Computed values

Within DFT-r2SCAN, TiFe (Pm-3m) is found to have a volume per atom of 12.7 Å³ per atom. Experimentally, it has a volume of 13.18 Å³/atom (diffraction).
Within DFT-r2SCAN, Hf₂Hg (I4/mmm) is found to have a volume per atom of 21.5 Å³ per atom.
LiLaO2 (I41/amd) was studied in DFT-r2SCAN, where its volume per atom equals 15.9 Å³ per atom.
Within DFT-HSE06, V₃O₅(OH) (Cm) is found to have a volume per atom of 9.2 Å³ per atom.
Within DFT-HSE06, NaTaO₂ (P6̄m2) is found to have a volume per atom of 10.9 Å³ per atom.
RaSrHf₂O₆ (Pmma) was studied in DFT-r2SCAN, where its volume per atom equals 14.4 Å³ per atom.
HgZnTe₂ (P4̄m2) was studied in DFT-r2SCAN, where its volume per atom equals 31.8 Å³ per atom.
MgIn2Te4 (I-4) was studied in r2SCAN+rVV10, where its volume per atom equals 35.2 Å³ per atom.
Within DFT-r2SCAN, CuZnPS₄ (I4̄) is found to have a volume per atom of 18.9 Å³ per atom.
Within DFT-r2SCAN, Li₅CuTl₂Pb (P3m1) (no spin) is found to have a volume per atom of 18.1 Å³ per atom.
Tl3AsSe3 (R3m) (no spin) was studied in DFT-PBE, where its volume per atom equals 31.5 Å³ per atom. Experimentally, Tl3AsSe3 (R3m) has a volume of 28.50 Å³/atom (diffraction).
lithium trifluoroberyllate (LiBeF₃) (R3̄c) was studied in PBE0, where its volume per atom equals 9.6 Å³ per atom.
Ag₃Bi₃Sn₂Se₈ (C2/m) was studied in r2SCAN+rVV10, where its volume per atom equals 25.0 Å³ per atom.
Within DFT-r2SCAN, Ba₂CuO₂Br (R3̄m) is found to have a volume per atom of 26.1 Å³ per atom. In experiments on it, the volume is 25.94 Å³/atom (diffraction).
Within DFT-r2SCAN, GdTeI6 (P1) is found to have a volume per atom of 46.7 Å³ per atom.
Within r2SCAN+rVV10, V₂Mo₂O₁₁ (C2/m) is found to have a volume per atom of 13.2 Å³ per atom.
BiSbTeS₂ (P2₁/c) was studied in r2SCAN+D4, where its volume per atom equals 28.8 Å³ per atom.
C14 Laves phase ScTc₂ (P6₃/mmc) was studied in DFT-r2SCAN, where its volume per atom equals 16.8 Å³ per atom.
LiTlS (P4/nmm) was studied in DFT-r2SCAN, where its volume per atom equals 22.2 Å³ per atom.
Within r2SCAN+rVV10, PrZnSb₂ (P4/nmm) is found to have a volume per atom of 25.7 Å³ per atom.
Within DFT-r2SCAN, Mg(BF₄)Br (P4₂/mmc) is found to have a volume per atom of 16.8 Å³ per atom.
Li₂SnCl₆ (P3̄1c) was studied in DFT-r2SCAN, where its volume per atom equals 22.3 Å³ per atom.
uranium tetraboride (UB₄) (P4/mbm) was studied in DFT-r2SCAN, where its volume per atom equals 10.1 Å³ per atom. When UB4 (P4/mbm) is measured, the volume is 9.97 Å³/atom (diffraction).
LiBaBr₂Cl (Cmcm) was studied in DFT-r2SCAN, where its volume per atom equals 28.0 Å³ per atom.